Calculated properties

Crystal  Symmetry  System  Functional  Remark  Result  measured
mercury telluride  P3221, No. 154  -  LDA  -  calculated widest gap in the density of states around EF 0.593 eV; calculated energy gap between occupied and unoccupied states 0.593 eV  HgTe (zincblende, F-43m): band gap 0.0 eV (298 K, zero-gap, direct)
B1 Ga2 P3  Pm, No. 6  In_Ga (site 4 of 4), 1 out of 8  PBE0@PBE  -  calculated widest gap in the density of states around EF 2.060 eV; calculated energy gap between occupied and unoccupied states 2.060 eV  -
CuAu-ordered Ga0.5Al0.5As  P-4m2, No. 115  C_As, 1 out of 16  LDA  -  calculated widest gap in the density of states around EF 1.023 eV; calculated energy gap between occupied and unoccupied states 0.000 eV  -
wurtzite gallium nitride  P63mc, No. 186  V_N[0], +2% biaxial strain in the (0001) plane, 36-atom supercell  HSE06  -  calculated widest gap in the density of states around EF 2.774 eV; calculated energy gap between occupied and unoccupied states 0.000 eV  undoped GaN (hexagonal, P63mc): band gap 3.44 eV (298 K)
Bi1 S1 Sb1 Te2  R3m, No. 160  +1% biaxial strain in the (0001) plane  PBE+D3(BJ)  -  calculated widest gap in the density of states around EF 0.560 eV; calculated energy gap between occupied and unoccupied states 0.560 eV  -
Cd2 Pb3 Te5  C2/m, No. 12  -  r²SCAN  -  calculated widest gap in the density of states around EF 0.268 eV; calculated energy gap between occupied and unoccupied states 0.268 eV  -
SnSiC2  P-4m2  -  HSE06@PBE  -  calculated widest gap in the density of states around EF 1.883 eV; calculated energy gap between occupied and unoccupied states 1.883 eV  -
Ge1 Mg2 O6 Sn1  R3, No. 146  Bi_Sn, 1 out of 4  HSEsol  -  calculated widest gap in the density of states around EF 1.569 eV; calculated energy gap between occupied and unoccupied states 1.113 eV; net spin magnetisation per cell 1 μ_B; highest spin magnetic moment among all atomic sites 0.181 μ_B  -
Al1 As1 Ga3 P2 Sb1  Aem2, No. 39  Si_Al, 1 out of 4  GGA-PBEsol  -  calculated widest gap in the density of states around EF 0.390 eV; calculated energy gap between occupied and unoccupied states 0.000 eV  -
S8 Sn3 Zr1  R-3m, No. 166  P_S (next to 3 Sn), 1 out of 16  GGA-PBEsol  -  calculated widest gap in the density of states around EF 0.495 eV; calculated energy gap between occupied and unoccupied states 0.000 eV  -
Al1 Cl6 Sc1  R-3, No. 148  Hg_Al, 1 out of 4  PW91  -  calculated widest gap in the density of states around EF 2.616 eV; calculated energy gap between occupied and unoccupied states 0.000 eV  -
Ga2Al2P3As  Pm  Pb substituting for Ga (next to 2 As and 2 P), under +3.6% of biaxial strain in the (100) plane ({0001} on the underlying hexagonal axes), 12.5% Pb  GGA-PBEsol  -  calculated widest gap in the density of states around EF 0.511 eV; calculated energy gap between occupied and unoccupied states 0.000 eV  -
Mg1 O3 Zn2  P21, No. 4  V_Zn[0] (site 2 of 2), periodic cell with 24 atoms  B3LYP  -  calculated widest gap in the density of states around EF 2.087 eV; calculated energy gap between occupied and unoccupied states 0.000 eV; net spin magnetisation per cell 2 μ_B; highest spin magnetic moment among all atomic sites 0.477 μ_B  Mg1 O3 Zn2 (alloy, P63mc): band gap 3.99 eV (film, optical transmission)
Li1 Na1 Nb2 O6  R3, No. 146  -  AM05  -  calculated widest gap in the density of states around EF 3.978 eV; calculated energy gap between occupied and unoccupied states 3.978 eV  -
wurtzite cadmium sulfide  P63mc, No. 186  Sb_S, 1 out of 18  PBE0  doubtful  calculated widest gap in the density of states around EF 1.198 eV  undoped CdS (greenockite, P63mc): band gap 2.4 eV
Cr1 Li1 S1 Se1  R3m, No. 160  S_Se[0], periodic cell with 28 atoms  GGA-PBE  -  calculated widest gap in the density of states around EF 0.946 eV; calculated energy gap between occupied and unoccupied states 0.946 eV  -
spinel magnesium orthogermanate  -  V_Ge[0], periodic cell with 28 atoms  BLYP+D3  doubtful: the cell, or its vacuum, may be too small for this result  calculated widest gap in the density of states around EF 1.784 eV  Mg2GeO4 (spinel, Fd-3m): optical gap 5.1 eV (film, spectroscopic ellipsometry)
K2MnS2  Ibam  -  HSE06  -  calculated widest gap in the density of states around EF 3.029 eV; calculated energy gap between occupied and unoccupied states 3.029 eV; highest spin magnetic moment among all atomic sites 4.395 μ_B  ordered moment 2.279 μB (orthorhombic K2MnS2 type, single crystal, for Mn, 4 K, single-crystal neutron diffraction)
ordered Sn0.5Ge0.5O2  Cmmm, No. 65  -  PBE0  -  calculated widest gap in the density of states around EF 3.531 eV; calculated energy gap between occupied and unoccupied states 3.531 eV  -
ordered Sn0.25Si0.75O2  C2/m, No. 12  Sb_Si (site 1 of 2), 1 out of 9  GGA-PBEsol  -  calculated widest gap in the density of states around EF 1.431 eV; calculated energy gap between occupied and unoccupied states 0.000 eV  -
ordered SnS1.5Se0.5  Ima2, No. 46  Ga_Sn (next to 4 S and 2 Se), 1 out of 8  HSE06  -  calculated widest gap in the density of states around EF 0.362 eV; calculated energy gap between occupied and unoccupied states 0.000 eV  -
ordered Ge0.5Si0.5O2  Cmmm, No. 65  V_O[0] (next to 2 Ge and 1 Si), biaxially strained by -1.5% in the (001) plane (tetragonal {001}), cell of 24 atoms  PBEsol+D3(BJ)  -  calculated widest gap in the density of states around EF 2.065 eV; calculated energy gap between occupied and unoccupied states 2.065 eV  -
Cd1 Se1 Te1 Zn1  R3m, No. 160  -  HSE06  -  calculated widest gap in the density of states around EF 0.786 eV; calculated energy gap between occupied and unoccupied states 0.786 eV  -
Li1 Rb1 S1  P4/nmm, No. 129  Cl_S, 1 out of 8  LDA  -  calculated widest gap in the density of states around EF 1.060 eV; calculated energy gap between occupied and unoccupied states 0.000 eV  -
Al6 As4 P1 Sb1  P3m1, No. 156  -  HSE06@PBE  -  calculated widest gap in the density of states around EF 1.107 eV; calculated energy gap between occupied and unoccupied states 1.107 eV  -
Al6 As3 N2 P1  P31m, No. 157  -  mBJ  -  calculated widest gap in the density of states around EF 0.444 eV; calculated energy gap between occupied and unoccupied states 0.444 eV  -
ordered Sn0.25Ge0.75O2  Cmmm, No. 65  V_Ge[0] (site 1 of 2), periodic cell with 24 atoms  GGA-PBEsol  -  calculated widest gap in the density of states around EF 1.465 eV; calculated energy gap between occupied and unoccupied states 0.000 eV  -
alpha-germanium telluride  R3m, No. 160  -  vdW-DF-cx  -  calculated widest gap in the density of states around EF 0.585 eV; calculated energy gap between occupied and unoccupied states 0.585 eV  band gap 0.6 eV (distorted rock salt)
wurtzite AlAs  P63mc  -  HSEsol  -  calculated widest gap in the density of states around EF 2.445 eV; calculated energy gap between occupied and unoccupied states 2.445 eV  AlAs (cubic, F-43m): band gap 2.16 eV (indirect)
cubic potassium hexafluorosilicate  Fm-3m, No. 225  -  GGA-PBEsol  -  calculated widest gap in the density of states around EF 7.460 eV; calculated energy gap between occupied and unoccupied states 7.460 eV  optical gap 9.6 eV (powder, 7.3 K, exciton peak in synchrotron VUV luminescence excitation spectrum)
inverse spinel magnesium gallate  Imma, No. 74  V_O[0] (next to 3 Ga and 1 Mg), periodic cell with 28 atoms  PBE0@PBE  -  calculated widest gap in the density of states around EF 2.975 eV; calculated energy gap between occupied and unoccupied states 2.975 eV  -
TiO2-II  Pbcn  -  GLLB-SC  -  calculated widest gap in the density of states around EF 4.712 eV; calculated energy gap between occupied and unoccupied states 4.712 eV  TiO2 (Pbcn): band gap 3.18 eV (powder, nanostructure, valence-loss EELS and UV-VIS diffuse reflectance)